First-principles data

Hf2N2Se (P-3m1) was studied in DFT-r2SCAN, where its net moment equals 0.00 μB/atom.
Within DFT-r2SCAN, DyOCl (dysprosium oxychloride) (R-3m) (remark: 4f moments left out) is found to have a net moment of 0.00 μB/atom. Experiment gives DyOCl (tetragonal PbFCl-type, P4/nmm) a saturation moment per atom of 3.067 μB (single crystal, in a saturating field, along a, 2 K, magnetometry).